With HSE06, we obtain for BiFeO₃ (Cc) an E_f of -1.4 eV per atom.

Calculations on Ta2GeSiAs2 (P-4m2) with Meep, on r2SCAN yield an ER of the wire-grid polarizer (WGP) at 365 nm of 51.1 dB and a TM transmittance of the wire-grid polarizer at 365 nm of 59 %.

With phonons at Γ and the response to a field (r2SCAN+rVV10), we obtain for α-SnSe (Pnma) (temperature: 600, bands: hse06, carriers: electrons, doping: 19) a low-frequency dielectric constant used as input to AMSET of 33.9 and an effective polar optical phonon energy of 22 meV.

With HSE06, we obtain for Ga₃Mg₃N₅ (R3m) an E_f of -0.6 eV per atom.

Calculations on F₃O₅PbTa₂Tl (P2₁/c) with r²SCAN yield a net magnetic moment μ of 0.0 Bohr magnetons per atom.

With r2SCAN+rVV10, we obtain for Bi₂CsGaSb₂ (Pnma) a K0 of 25 GPa.

Calculations on TlCuS (P4/nmm) with HSE06 yield a calculated smallest direct gap of 1.54 eV.

With r²SCAN, we obtain for InN₃Y₃ (P4/mmm) a shear modulus of 81 GPa and a modulus of elasticity in tension of 193 GPa.

With r²SCAN, we obtain for Co₅Hf₄MgSb₅TeTi (P3m1) a K0 of 120 GPa.

With HSEsol, we obtain for Li4Al2Ti5Nb4O25 (P1) a volume per atom of 11 A^3/atom.

With r²SCAN, we obtain for Ge₃NdNi (Cmmm) a transport spin polarization (negative if minority spins dominate) of 0.00 %, a ħω_p (minimum over directions) of 2.42 eV, an intraband plasma frequency maximised over crystal directions of 4.56 eV, a bulk resistivity times mean free path, ρ0λ of 22.4 10⁻¹⁶ Ω m², a best-axis ρλ product of 16.7 10⁻¹⁶ Ω m² and a ρ × λ (worst-case axis) of 54.8 10⁻¹⁶ Ω m².

Calculations on a (101̄4) slab of PrTe₂Tl (R3̄m) with r2SCAN+rVV10 yield a surface formation energy of 0.4 J m⁻².

Calculations on In₂MgN₄Sn (Pmn2₁) (temperature: 300, grain: 20) with r2SCAN+rVV10 yield a r2SCAN BTE lattice thermal conductivity along c at room temperature of 48.48 W m⁻¹ K⁻¹.

Calculations on orthorhombic CuGeO₃ with HSE06 yield a calculated energy band gap of 4.0 eV. Experimentally, CuGeO3 (Pmma) has a band gap of 3.5 eV (orthorhombic chain germanate, optical absorption).

Calculations on AsO₁₂P₂Rh₃ (Cmcm) with r²SCAN yield a hole Fröhlich coupling constant α of 1.24, a hole Fröhlich polaron binding energy E_pol of 113.2 meV, a large-polaron mass m_pol (holes) of 2.348 m₀, an average LO phonon energy of 90 meV, an optical dielectric constant entering the Fröhlich polaron model of 5.09 and a total (electronic + ionic) dielectric constant used for polaron modeling of 8.0.

With r²SCAN, we obtain for Co₂Fe₇ (P3̄m1) a volumetric mass density of 8.19 g cm⁻³, an energy above the convex hull of competing phases of 11 meV/atom, an atomization energy per atom of 4.79 eV per atom and a density of states at the Fermi level of 0.33 per eV per atom.

With r²SCAN, we obtain for B₃O₁₂PaTa₂ (C2/c) a volume per atom of 9 A^3/atom.

Calculations on a (112̄0) slab of Al₃Hf₂Sc₄Tc₃ (P3̄m1) with r²SCAN yield a work function φ of 4.0 eV.

With the Boltzmann equation for a metal (on r2SCAN's electron-phonon coupling, with PBEsol's spin-orbit correction), we obtain for Bi₂CaZn (I4/mmm) an electron mean free path λ at room temperature (r2SCAN, with any SOC correction) of 5.0 nm, a ρph(300 K) from r2SCAN with any SOC correction of 139.02 micro-ohm cm, an electrical resistivity of a square nanowire 8 nm wide at room temperature (r2SCAN, with any SOC correction) of 152.4 micro-ohm cm, an electron transport relaxation time τtr at room temperature (Drude model, r2SCAN, incl. any SOC correction) of 7.2 fs, a ratio of the largest to the smallest principal resistivity of 8.82 and a phonon-limited resistivity along the most conductive direction at room temperature of 97.93 micro-ohm cm.

Calculations on a (213̄2) slab of CSi₃Ti₅ (P6₃/mcm) with r²SCAN yield a surface formation energy of 2.4 J m⁻².

With G0W0 from r2SCAN+U, we obtain for delafossite CuFeO₂ (start: r²SCAN+U) a G0W0 band gap starting from r2SCAN+U of 1.24 eV, a G0W0/r2SCAN+U lowest spin-allowed direct bandgap of 1.39 eV, a conduction band edge spin splitting (G0W0 on r2SCAN+U) of 0.00 eV and a VBM spin splitting from G0W0 with an r2SCAN+U starting point of 0.00 eV. Measurements on CuFeO2 (R-3m) find a band gap of 1.5 eV (p-type).

With r²SCAN, we obtain for N₂W (P6₃/mmc) a net magnetic moment μ of 0.0 Bohr magnetons per atom.

With r²SCAN, we obtain for a (101̄3) slab of ErMg₂S₂Se (P3̄m1) a surface formation energy of 0.6 J m⁻².

Calculations on (NO2)B2F7 (C2) with r2SCAN+rVV10 yield a net magnetic moment μ of 0.0 Bohr magnetons per atom.